Calculations on a sheet of BN (+2.4% biaxial strain in its plane) with PW91 (remark: without LO-TO splitting) yield a top zone-centre optical mode of 1217 1/cm.
With DFT-PBE, we obtain for HfTiWN3 (space group P3m1, no. 156) a theoretical density of 11.92 g/cm³, a ⟨d_NN⟩ of 2.176 Å, a cell length a of 3.081 Å, a cell parameter along the c axis of 7.665 Å and a mean distance between the tungsten site and the 6 closest atoms of 2.191 Å.
With r2SCAN+rVV10, we obtain for TiW (space group Cmmm, no. 65) (-2% equibiaxial strain in (001)) a density of states N(E) averaged over approximately E_F ± 0.2 eV of 1.301 states/eV per atom and a mean Fermi velocity ⟨v_F⟩ of 4.281 10⁵ m/s.
Calculations on GeC3 (space group P-6m2) with PET-OMat-S+D3(BJ) (machine-learned potential) yield a volume per atom of 13 Å³/atom.
With DFT (r2SCAN), we obtain for Ca4BiAs (space group I4mm, no. 107) (remark: without LO-TO splitting) a top zone-centre optical mode of 233 1/cm.
With PET-OMat-S (machine-learned potential), we obtain for Tl4GaAlSb6 (space group Pm) a shear modulus (VRH average) of 15.99 GPa, a Young's modulus (Voigt–Reuss–Hill average) of 41.64 GPa, a ν_VRH of 0.302, a polycrystalline longitudinal elastic wave velocity v_l of 2.982 km/s, a transverse acoustic velocity v_T in polycrystalline form of 1.587 km/s and an elastic-constant Debye temperature T_D of 160.1 K.
Calculations on GeTiCSn (space group P3m1) (on the lattice of GeSiCSn) with DFT-PBE yield a density of states N(E) averaged over approximately E_F ± 0.2 eV of 0.265 states/eV per atom and a mean Fermi velocity ⟨v_F⟩ of 1.929 10⁵ m/s.
With PET-OMAD-S+D3(BJ) (machine-learned potential), we obtain for 2H-WSSe a volume per atom of 18 Å³/atom.
With DFT-PBE, we obtain for ordered Sc0.5Al0.5N (space group P3m1, no. 156) a volume per atom of 13 Å³/atom.
Calculations on Na2AlBZrO6 (space group R3m, no. 160) with DFT-PBE yield an enthalpy of formation of -2.5 eV per atom.
As measured, Si0.5Ge0.5 (diamond-type random alloy, Fd-3m) has a highest zone-centre phonon of 490 cm⁻¹ (film, 300 K, Raman scattering). With DFT-PBE, we obtain for ordered Si0.5Ge0.5 (space group P-6m2, no. 187) (-0.5% equibiaxial strain in (10-10)) (remark: without LO-TO splitting) a top zone-centre optical mode of 459 1/cm.
With DFT-PBEsol, we obtain for TiSi2O6 (space group C2, no. 5) (-1.6% equibiaxial strain in (001)) a longest Ti–neighbour distance in the first coordination sphere of 1.808 Å.
With DFT-PBE, we obtain for Sc3InN4 (space group Cmmm) (-2% uniaxial strain along [001]) a directional harmonic mean hole mass ⟨1/m_h*⟩⁻¹ of 0.374 m0, an E_strain of 5.477 meV/atom and an applied uniaxial stress (σ > 0 for tension) of -7.368 GPa.
Calculations on Sn2BiTaO6 (space group Pmm2, no. 25) with DFT-PBE yield a volume per atom of 17 Å³/atom.
Calculations on an isolated sheet of BiSbS3 with DFT-PBEsol yield a cell length a of 3.924 Å, a ⟨d_NN⟩ of 2.724 Å and a thickness t measured between outermost atomic centres of 6.535 Å.
With HSEsol, we obtain for GeSiN2O (space group P21, no. 4) ((100) biaxial strain, ε_∥ = +2.25%, ε_⊥ = 0) a calculated smallest direct gap of 4.708 eV.
In the lab, unstrained Ta2O5 (Amm2) shows a band gap of 4.0 eV (powder, diffuse reflectance). Calculations on tantalum pentoxide (Ta2O5) (space group Pmm2, no. 25) ((001) biaxial strain, ε_∥ = +2%, ε_⊥ = 0) with PBE0@PBE yield a calculated smallest direct gap of 4.932 eV.
Calculations on Na2SnWO6 (space group R-3, no. 148) (-0.75% equibiaxial strain in (0001)) with DFT-PBEsol yield a strain along the (0001) plane normal of 0.598 %.
Calculations on ScCu2InO4 (space group C2/m, no. 12) with GLLB-SC yield an average electron effective mass of 0.51 m0.
With EAM (force field), we obtain for TaW (space group Cmmm, no. 65) an elastic-constant Debye temperature T_D of 313.2 K.
With DFT (LDA), we obtain for InGaAlP3 (space group C222) an average electron effective mass of 0.19 m0.
Experiment gives unstrained SiC (3C, F-43m) a hole mass of 0.45 m_e. With PW91, we obtain for 3C-silicon carbide (+3% uniaxial deformation along [110], cell otherwise fixed) a directional harmonic mean hole mass ⟨1/m_h*⟩⁻¹ of 0.487 m0, an E_strain of 13.70 meV/atom and an applied uniaxial stress (σ > 0 for tension) of 13.62 GPa.
Calculations on ordered W0.5Mo0.5N (space group P-3m1, no. 164) (ε_[0001] = +1.5%, uniaxial) with DFT-PBE yield a density of states N(E) averaged over approximately E_F ± 0.2 eV of 0.467 states/eV per atom, a mean Fermi velocity ⟨v_F⟩ of 7.114 10⁵ m/s, an E_strain of 4.623 meV/atom and an applied uniaxial stress (σ > 0 for tension) of 9.953 GPa.
Calculations on hexagonal-diamond germanium (ε_[11-20] = -0.5%, uniaxial) with DFT-PBEsol yield an E_strain of 0.212 meV/atom and an applied uniaxial stress (σ > 0 for tension) of -0.651 GPa.